Computed values

jalpaite Ag3CuS2 | DFT (LDA) | formation energy from the elements 0.0 eV/atom
Fe2Mo3O8 (space group P6_3mc) | DFT-r2SCAN | calculated Eg^dir 0.12 eV [measured: optical gap 1.0 eV (taken as a direct gap, at room temperature, from a Tauc plot of absorption, on a single crystal)]
Bi7O5F11 (space group C2), on the r2SCAN structure | QSGW | calculated Eg^dir 7.28 eV [measured: band gap 4.05 eV (UV-vis diffuse reflectance)]
cubic barium difluoride (space group Fm-3m) | HSE06+D3 | calculated energy band gap 8.9 eV [measured: band gap 10.6 eV (probably a direct gap, at 298 K, by two-photon absorption)]
filled skutterudite LaRu4P12 | r2SCAN+D4 | polycrystalline shear modulus G 112 GPa | tensile modulus (isotropic) 278 GPa | orientation-averaged Poisson's ratio 0.240 | C11 323 GPa | C12 106 GPa | C13 106 GPa
NbI5 (space group P-1) | r2SCAN+D4 | cell volume per atom 40 Å³ per atom [measured: volume 37.95 Å³/atom (diffraction)]
Sr(NO3)2 (strontium dinitrate) (space group Pa-3) | vdW-DF-cx | lattice constant a 7.770 Å [measured: a = 7.822 Å (173 K, diffraction)]
Eu3Sb4S9 (space group Pnma) | PBE+D3 | local spin moment on Eu 6.70 μB
B2 LuIr (space group Pm-3m) | optB88-vdW | lattice constant a 3.352 Å [measured: a = 3.33 Å (CsCl type)]
K3SmGa3B12S12I (space group P6_322), on the r2SCAN structure | DFT-HSE06 (remark: 4f levels left out) | calculated energy band gap 3.4 eV [measured: optical gap 2.35 eV (diffuse reflectance)]
orthorhombic lithium selenogallate | HSE06+D3 | calculated Eg^dir 3.39 eV [measured: band gap 3.34 eV (single crystal, 298 K)]
UO2 (space group Fm-3m) | r2SCANh | formation energy from the elements -3.9 eV/atom [measured: formation enthalpy -1084 kJ/mol (CaF2 type, 298 K)]
α-potassium hydrogen fluoride (space group I4/mcm) | r2SCAN+D3 (remark: without LO-TO splitting) | highest optical phonon frequency at Γ 1378 cm^-1 [measured: highest zone-centre phonon 1450 cm⁻¹ (infrared absorption between 90 and 293 K)]
ferroelectric lithium metaniobate | DFT-r2SCAN | cell volume per atom 11 Å³ per atom [measured: volume 10.62 Å³/atom (300 K, diffraction)]
cubic trihafnium tetranitride | HSE06+D3 | lattice constant a 6.625 Å [measured: a = 6.702 Å (powder)]
KY(TeO3)2 (space group Pnma) | DFT-HSE06 | cell volume per atom 18 Å³ per atom [measured: volume 17.39 Å³/atom (298 K, diffraction)]